Cs3AgF6 (space group I4/mmm) by DFT (r2SCAN) -> atomic volume 22.0 Å³ per atom
SnP (tin monophosphide) (space group P4/mmm) by DFT (r2SCAN) -> atomic volume 23.0 Å³ per atom
SnIn3Sr4 (space group Pmm2) by DFT (r2SCAN) -> atomic volume 35.9 Å³ per atom
Zr3CoS6 (space group R-3) by DFT (r2SCAN) -> atomic volume 19.8 Å³ per atom
ordered Cs0.5K0.5AuSe (space group Amm2) by r²SCAN+rVV10 -> atomic volume 32.2 Å³ per atom
C12H10Cl2N2 (space group P21/c) by r²SCAN+rVV10 -> atomic volume 10.2 Å³ per atom
Ag3TiF9 (space group Cc) by DFT (r2SCAN) -> atomic volume 15.3 Å³ per atom
NaSbP2O8 (space group C2/m) by DFT (r2SCAN) -> atomic volume 12.8 Å³ per atom
RhCu2S4 (space group Imma) by DFT (r2SCAN) -> atomic volume 16.7 Å³ per atom
KBrF5 (space group C2/c) by DFT (r2SCAN) -> atomic volume 15.8 Å³ per atom
Pd9CuAg2 (space group P4/mmm) by DFT (r2SCAN) -> atomic volume 15.0 Å³ per atom
VHfI6 (space group P-31m) by r²SCAN+U+rVV10 -> atomic volume 37.6 Å³ per atom
AlY4Te (space group Pnma) by DFT (r2SCAN) -> atomic volume 29.2 Å³ per atom
SnFrSb (space group P63mc) by r²SCAN+rVV10 -> atomic volume 41.8 Å³ per atom
NiMg14SrO16 (space group P4/mmm) by r²SCAN+U -> atomic volume 9.9 Å³ per atom
PdMn2Rb3Cl9 (space group P-3m1) by r²SCAN+U+rVV10 -> atomic volume 24.9 Å³ per atom
Cd2PbK2Te4 (space group C2/m) by r²SCAN+rVV10 -> atomic volume 34.8 Å³ per atom
ordered Sn0.5Si3.5N5 (space group Pc) by DFT (r2SCAN) -> atomic volume 11.9 Å³ per atom
RuCoMn4 (space group Cmmm) by DFT (r2SCAN) -> atomic volume 13.2 Å³ per atom
Al11IrY (space group C2/m) by DFT (r2SCAN) -> atomic volume 16.6 Å³ per atom
AlTi5Ge3 (space group P63/mcm) by DFT (r2SCAN) -> atomic volume 15.7 Å³ per atom
Y2CaPo4 (space group P2/m) by r²SCAN+rVV10 -> atomic volume 36.4 Å³ per atom
ordered Hf0.5Zr1.5CSe (space group P3m1) by DFT (r2SCAN) -> atomic volume 16.3 Å³ per atom
CuTi (space group P4mm) by DFT (r2SCAN) -> atomic volume 14.2 Å³ per atom; vs expt.: CuTi (P4/mmm): volume = 14.08 Å³/atom (diffraction)
AlGa12Zn6 (space group R-3) by DFT (r2SCAN) -> atomic volume 17.6 Å³ per atom
C10H12Cl2CuO6 (space group C2/c) by r²SCAN+rVV10 -> atomic volume 9.9 Å³ per atom
InCo4Sc5 (space group P4/mmm) by DFT (r2SCAN) -> atomic volume 17.0 Å³ per atom
FeRb2I4 (space group P21) by r²SCAN+U+rVV10 -> atomic volume 43.0 Å³ per atom
Sr2RhAu (space group P21/m) by DFT (r2SCAN) -> atomic volume 27.4 Å³ per atom
CuZrMg (space group P-62m) by DFT (r2SCAN) -> atomic volume 18.1 Å³ per atom
Bi2PrRb3Se6 (space group C2/m) by r²SCAN+rVV10 -> atomic volume 32.0 Å³ per atom
GaNa2KI4 (space group P2/m) by r²SCAN+rVV10 -> atomic volume 35.8 Å³ per atom